First-principles data

With RPBE, we obtain for CaCu5-type LaNi5 an isotropic shear modulus of 54.8 GPa, an isotropic Young's modulus of 143 GPa, an isotropic Poisson's ratio of 0.306, an elastic constant C11 of 185 GPa, an elastic constant C12 of 95.9 GPa and an elastic constant C13 of 77.1 GPa. As measured, LaNi5 (P6/mmm) has a shear modulus of 62.34 GPa (polycrystal, 0 K, resonant ultrasound), a Young's modulus of 162.8 GPa (0 K, resonant ultrasound), a Poisson's ratio of 0.31 (ultrasound), a C11 of 190 GPa (hexagonal), a C12 of 96.9 GPa (hexagonal) and a C13 of 84.8 GPa (hexagonal).
With MS2, we obtain for PbFeO(BO3) [Pnma] an isotropic shear modulus of 47.2 GPa, an isotropic Young's modulus of 119 GPa, an isotropic Poisson's ratio of 0.266, an elastic constant C11 of 84.9 GPa, an elastic constant C12 of 39.1 GPa and an elastic constant C13 of 88.4 GPa.
Calculations on thenardite-type Cd2SiO4 with revTPSS yield an isotropic shear modulus of 41.3 GPa, an isotropic Young's modulus of 111 GPa, an isotropic Poisson's ratio of 0.347, an elastic constant C11 of 183 GPa, an elastic constant C12 of 66.2 GPa and an elastic constant C13 of 128 GPa.
With r²SCAN+D3, we obtain for perovskite NaMnF3 an isotropic shear modulus of 28.6 GPa, an isotropic Young's modulus of 75.4 GPa, an isotropic Poisson's ratio of 0.318, an elastic constant C11 of 129 GPa, an elastic constant C12 of 46.0 GPa and an elastic constant C13 of 57.8 GPa.
With BLYP, we obtain for titanite-type CaSi2O5 [C2/c] an isotropic shear modulus of 78.6 GPa, an isotropic Young's modulus of 202 GPa, an isotropic Poisson's ratio of 0.284, an elastic constant C11 of 226 GPa, an elastic constant C12 of 82.2 GPa and an elastic constant C13 of 80.8 GPa.
Calculations on hexagonal CrH with revPBE+D3 yield an isotropic shear modulus of 184 GPa, an isotropic Young's modulus of 451 GPa, an isotropic Poisson's ratio of 0.226, an elastic constant C11 of 487 GPa, an elastic constant C12 of 178 GPa and an elastic constant C13 of 152 GPa.
With r²SCAN+rVV10, we obtain for hcp Gd [P6_3/mmc] an isotropic shear modulus of 26.1 GPa, an isotropic Young's modulus of 63.9 GPa, an isotropic Poisson's ratio of 0.225, an elastic constant C11 of 77.8 GPa, an elastic constant C12 of 27.0 GPa and an elastic constant C13 of 15.0 GPa. When it is measured, the shear modulus is 21.8 GPa (hexagonal), the Young's modulus is 56.2 GPa (hcp, 293 K), the Poisson's ratio is 0.259 (α, 298 K), the C11 is 67.8 GPa (single crystal), the C12 is 25.6 GPa (single crystal) and the C13 is 20.7 GPa (single crystal).
Calculations on NaNO2 [Imm2] with revPBE yield an isotropic shear modulus of 9.78 GPa, an isotropic Young's modulus of 25.0 GPa, an isotropic Poisson's ratio of 0.277, an elastic constant C11 of 22.5 GPa, an elastic constant C12 of 9.1 GPa and an elastic constant C13 of 11.0 GPa.
Calculations on B4 ZnO with revTPSS yield an isotropic shear modulus of 33.8 GPa, an isotropic Young's modulus of 93.9 GPa, an isotropic Poisson's ratio of 0.388, an elastic constant C11 of 189 GPa, an elastic constant C12 of 123 GPa and an elastic constant C13 of 111 GPa. In the lab, ZnO (P63mc) shows a shear modulus of 46.3 GPa (zincite, single crystal, 298 K, constant electric field), a Young's modulus of 123.5 GPa (bulk reference value, conventional grain size), a Poisson's ratio of 0.35 (wurtzite, Voigt average from measured single-crystal stiffnesses), a C11 of 207 GPa (wurtzite, 298 K), a C12 of 120 GPa (zincite, single crystal, 298 K) and a C13 of 105.1 GPa (zincite, single crystal, 298 K).
With PBE0, we obtain for Ti3SiC2 MAX phase an isotropic shear modulus of 162 GPa, an isotropic Young's modulus of 385 GPa, an isotropic Poisson's ratio of 0.191, an elastic constant C11 of 414 GPa, an elastic constant C12 of 96.1 GPa and an elastic constant C13 of 112 GPa. Measurements on Ti3SiC2 (P63/mmc) find a shear modulus of 139 GPa, a Young's modulus of 339 GPa and a Poisson's ratio of 0.2.
With GGA-PBE, we obtain for alpha-NbO2 [I4_1/a] an isotropic shear modulus of 82.0 GPa, an isotropic Young's modulus of 218 GPa, an isotropic Poisson's ratio of 0.328, an elastic constant C11 of 341 GPa, an elastic constant C12 of 121 GPa and an elastic constant C13 of 158 GPa. Experiment gives it a shear modulus of 97.7 GPa (tetragonal, 298 K, Hill average from single-crystal constants, ultrasonic pulse), a Poisson's ratio of 0.319 (tetragonal, 296 K, Hill average from single-crystal constants, ultrasonic pulse), a C11 of 433 GPa (295 K, ultrasonic velocities), a C12 of 93 GPa (single crystal, 293 K) and a C13 of 171 GPa (single crystal, 293 K).
Calculations on FeGe(OH)6 [P1] with HSE yield an isotropic shear modulus of 50.7 GPa, an isotropic Young's modulus of 125 GPa and an isotropic Poisson's ratio of 0.234.
Calculations on MAX-phase Ti2GeC with r²SCAN+rVV10 yield an isotropic shear modulus of 117 GPa, an isotropic Young's modulus of 285 GPa, an isotropic Poisson's ratio of 0.221, an elastic constant C11 of 311 GPa, an elastic constant C12 of 84.1 GPa and an elastic constant C13 of 106 GPa.
Calculations on MnAl2O4 spinel with revTPSS yield an isotropic shear modulus of 72.2 GPa, an isotropic Young's modulus of 192 GPa, an isotropic Poisson's ratio of 0.331, an elastic constant C11 of 261 GPa, an elastic constant C12 of 154 GPa and an elastic constant C13 of 154 GPa. Experimentally, it has a shear modulus of 88.7 GPa (single crystal, Brillouin scattering), a C11 of 271.3 GPa (single crystal, Brillouin scattering) and a C12 of 164.8 GPa (single crystal, Brillouin scattering).
With GGA-PBEsol, we obtain for delta-HfN an isotropic shear modulus of 165 GPa, an isotropic Young's modulus of 416 GPa, an isotropic Poisson's ratio of 0.258, an elastic constant C11 of 633 GPa, an elastic constant C12 of 113 GPa and an elastic constant C13 of 113 GPa. In experiments on it, the shear modulus is 202 GPa (cubic), the Young's modulus is 464 GPa (NaCl type), the Poisson's ratio is 0.25 (cubic), the C11 is 679 GPa (295 K, neutron scattering) and the C12 is 119 GPa (rock salt).
With PBE+D3, we obtain for LiYF4 [I41/a] an isotropic shear modulus of 32.9 GPa, an isotropic Young's modulus of 87.1 GPa, an isotropic Poisson's ratio of 0.325, an elastic constant C11 of 122 GPa, an elastic constant C12 of 53.7 GPa and an elastic constant C13 of 60.6 GPa. In experiments on it, the shear modulus is 32 GPa, the Young's modulus is 75 GPa, the Poisson's ratio is 0.33 (laser rod material), the C11 is 121 GPa (tetragonal, single crystal, 298 K), the C12 is 60.9 GPa (tetragonal, single crystal, 298 K) and the C13 is 52.6 GPa (ultrasonic).